Calculated properties

When hcp Pb [P63/mmc] (started as hcp) is calculated with BEEF-vdW, the mean atomic volume is 33.0 A^3/atom. In experiments on it, the volume is 29.31 Å³/atom (diffraction). We ran DFT (r2SCAN) on InAl3Sb4 [R3m] and found that its mean atomic volume is 30.8 A^3/atom.